Calculated properties

According to r2SCAN+rVV10, Pt2In3 (space group P-3m1) has a ΔHf of -0.6 eV/atom. At the DFT (r2SCAN) level, Sr₃BiBr₃ (space group Pm3̄m) shows a ΔHf of -2.0 eV/atom. At the DFT (r2SCAN) level, Zr₅AlC₃H (space group P3m1) shows a ΔHf of -0.8 eV/atom. At the DFT (r2SCAN) level, Pd2BiSb (space group P-6m2) shows a ΔHf of -0.2 eV/atom. At the r2SCAN+rVV10 level, RbBrF₂ (space group R3̄m) shows a ΔHf of -1.9 eV/atom. At the DFT (r2SCAN) level, YRh₄Al₆ (space group P6̄m2) shows a ΔHf of -0.9 eV/atom. At the DFT-PBEsol level, B2 CaTl shows a ΔHf of -0.5 eV/atom. When it is measured, the formation enthalpy is -39 kcal/mol (CsCl type, 298 K). According to DFT (r2SCAN), CaPtGe (space group P2₁3) has a ΔHf of -0.9 eV/atom. According to r2SCAN+rVV10, RbPt₂Se₃ (space group R3̄m) has a ΔHf of -0.7 eV/atom. At the DFT (r2SCAN) level, ScIrSb (space group Pnma) shows a ΔHf of -0.9 eV/atom. At the DFT (r2SCAN) level, TlPb₃SeS₃ (space group Pm3̄m) shows a ΔHf of -0.5 eV/atom. At the r2SCAN+rVV10 level, K₂AuP (space group Cmcm) shows a ΔHf of -0.6 eV/atom. According to optB86b-vdW, Hg₃BeF₄ (space group I4̄) has a ΔHf of -1.8 eV/atom. At the DFT (r2SCAN) level, antifluorite potassium telluride shows a ΔHf of -1.2 eV/atom. At the DFT (r2SCAN) level, mercurous tungstate (space group C2/c) shows a ΔHf of -1.5 eV/atom. Measurements on Hg2WO4 (phase not stated) find a formation enthalpy of -958 kJ/mol (298 K). According to DFT (r2SCAN), monoclinic Ni₄B₃ has a ΔHf of -0.3 eV/atom. Experimentally, Ni4B3 (orthorhombic, Pnma) has a formation enthalpy of -179.1 kJ/mol (298 K). According to DFT (r2SCAN), cesium bromodiiodide (space group R3m) has a ΔHf of -1.0 eV/atom. According to DFT-PBE, yttrium palladium borocarbide (space group I4/mmm) has a ΔHf of -0.5 eV/atom. At the optB86b-vdW level, cubic sodium thiophosphate shows a ΔHf of -0.9 eV/atom. According to DFT (r2SCAN), AcSeBr (space group P2₁/c) has a ΔHf of -2.4 eV/atom. According to DFT (r2SCAN), BaSrIn₂O₅ (space group P4/mmm) has a ΔHf of -2.3 eV/atom. According to DFT (r2SCAN), Ni₁₁P₄ (space group P1) has a ΔHf of -0.3 eV/atom. At the r2SCAN+rVV10 level, Ba₄Ag₃ (space group I4̄3d) shows a ΔHf of -0.2 eV/atom. According to DFT (r2SCAN), BaCdO₂ (space group Cmc2₁) has a ΔHf of -2.0 eV/atom. At the DFT-PBEsol level, Sc₂RhPd (space group Fm3̄m) shows a ΔHf of -0.9 eV/atom. According to DFT (r2SCAN), calcium cyanamide (space group P6₃/mmc) has a ΔHf of -1.0 eV/atom. In the lab, CaCN2 (R-3m) shows a formation enthalpy of -83.8 kcal/mol (298 K). At the DFT (r2SCAN) level, Na₃YBi₂ (space group P3̄m1) shows a ΔHf of -0.6 eV/atom. According to DFT-PBE, Ac4In3 (space group I-43d) has a ΔHf of -0.3 eV/atom. At the r2SCAN+rVV10 level, LiV₂O₆H (space group P2/c) shows a ΔHf of -2.3 eV/atom. At the r2SCAN+rVV10 level, Ca₂BiN (space group Cmcm) shows a ΔHf of -0.9 eV/atom. According to r2SCAN+rVV10, calcium metaniobate (space group Aea2) has a ΔHf of -3.2 eV/atom. When CaNb2O6 (Pbcn) is measured, the formation enthalpy is -2664 kJ/mol (powder, 298.15 K). At the DFT (r2SCAN) level, PaRh₂B₂C (space group I4/mmm) shows a ΔHf of -0.6 eV/atom.